Simulation summary

We ran PBE on BaMgSi (P4/nmm) and found that its magnetization M is 0.00 μB per atom.
We ran r2SCAN+rVV10 on K2TcI6 (P21/c) and found that its formation energy per atom is -0.90 eV per atom.
When CsNaSn₂ (Pbca) is calculated with HSE06, the calculated direct band gap is 1.31 eV.
We ran r2SCAN+rVV10 on Ni2SeBr2 (P-3m1) and found that its energetic preference for ferromagnetism over the lowest-lying alternative ordering is -233 meV per magnetic atom.
When Cs₂Cu₃O₄ (R3̄m) is calculated with r2SCAN, the crystal density is 5.25 g/cm³, the energy relative to competing phases is 44 meV per atom and the atomization energy per atom is 3.70 eV per atom.
When Sc₂RhPtGe₂ (Pnma) is calculated with r2SCAN, the formation energy per atom is -1.04 eV per atom.
When Ba2ZrReO6 (P4/mmm) is calculated with r2SCAN, the magnetization M is 0.00 μB per atom.
In experiments on BaMgF4 (Cmc21), the optical gap is 9.5 eV (absorption onset from transmission and excitation spectra) and the density is 4.5 g/cm³. When BaMgF₄ (I4₁/a) is calculated with r2SCAN0, the calculated direct band gap is 10.21 eV, the crystal density is 4.06 g/cm³ and the energy relative to competing phases is 90 meV per atom.
When Cs₂RbK(O₂)₂ (C2) (gap: HSE06, wavelength: 589, thickness: 500) is calculated with r2SCAN with independent particles and HSE06's gap, at long wavelengths, the long-wavelength refractive index (IPA) is 1.67 and the independent-particle birefringence Δn in the long-wavelength limit is 0.097.
We ran r2SCAN on FeSe (Pnma) and found that its spin polarisation of the current along its most favourable direction is 63 %, its max. AM spin splitting is 0.57 eV, its mean altermagnetic band splitting is 0.069 eV and its stabilization energy of the best altermagnetic state over the best non-altermagnetic state is 200.4 meV per magnetic atom.
When Co3Pt4In (P4/mmm) is calculated with r2SCAN, the average volume per atom is 14.5 A^3/atom.
As measured, MgAl2H8 (P-3m1) has a formation enthalpy of -23.1 kcal/mol, or -0.0911 eV/atom. When MgAl₂H₈ (C2) is calculated with vdW-DF-cx, the formation energy per atom is -0.01 eV per atom.
We ran r2SCAN on SrPdF₆ (R3̄m) and found that its magnetization M is 0.00 μB per atom.
We ran r2SCAN on TaNi3Ga2 (P-3m1) and found that its calculated energy band gap is 0.00 eV.
When Li₂YGa (Fm3̄m) is calculated with PBE, the magnetization M is 0.00 μB per atom.
When Mg₇Ag (P6̄m2) is calculated with r2SCAN, the formation energy per atom is -0.04 eV per atom.
In experiments on BaSm2PdO5 (P4/mbm), the volume is 14.52 Å³/atom (diffraction). We ran PBE on BaSm₂PdO₅ (P4/mbm) and found that its average volume per atom is 14.9 A^3/atom.
We ran r2SCAN on Cs₂AgF₆ (I4/mmm) and found that its formation energy per atom is -2.03 eV per atom.
We ran r2SCAN on LaReO₄(SO₄) (I4̄m2) and found that its crystal density is 4.35 g/cm³, its energy relative to competing phases is -4 meV per atom and its atomization energy per atom is 5.60 eV per atom.
We ran r2SCAN on LiFeTe₂ (I4̄2d) and found that its maximum atomic magnetic moment μ_max is 3.47 μB, its μ0M is 0.00 T and its energetic preference for ferromagnetism over the lowest-lying alternative ordering is -404 meV per magnetic atom.
We ran the RPA on the volume (on PBEsol's orbitals) on K₂NaAlP₂ (Ibam) and found that its RPA equilibrium volume is 24.85 A^3/atom.
When Th2IrI2 (R-3m) is calculated with r2SCAN+rVV10, the formation energy per atom is -1.28 eV per atom.
We ran r2SCAN on BaMnFeAs₂ (Cccm) and found that its formation energy per atom is -0.81 eV per atom.
When Y₃Mn₂As₂F₇ (Immm) is calculated with r2SCAN+U, the crystal density is 4.36 g/cm³.
When Rb₂SrCaF₆ (Fm3̄m) is calculated with PBE, the formation energy per atom is -3.41 eV per atom.
When CsMn2F6 (Imma) (transition: Curie) is calculated with r2SCAN+U fit to orders, mean field, the TC^MFA (total-energy mapping) is 306 K.
We ran r2SCAN on GaNbO₄ (P4̄2₁m) and found that its ε∞ (r2SCAN) is 5.24.
Experimentally, Na4SnSe4 (tetragonal) has a density of 3.61 g/cm³ (single crystal, calculated from X-ray cell). We ran r2SCAN+rVV10 on Na₄SnSe₄ (P4̄2₁c) and found that its crystal density is 3.68 g/cm³, its energy relative to competing phases is -32 meV per atom and its atomization energy per atom is 3.17 eV per atom.
In experiments on KCrCl3 (phase not stated), the formation enthalpy is -203.7 kcal/mol. We ran r2SCAN+U on KCrCl₃ (P2₁2₁2₁) and found that its formation energy per atom is -1.73 eV per atom.
When SrZn₂As₂ (I4/mmm) is calculated with HSEsol, the calculated direct band gap is 1.09 eV, the crystal density is 5.75 g/cm³ and the energy relative to competing phases is 77 meV per atom.
When Mg3Cd (P63/mmc) is calculated with r2SCAN, the bulk modulus K is 46 GPa.
We ran r2SCAN on RbSi₃As₃ (Pmn2₁) and found that its formation energy per atom is -0.31 eV per atom.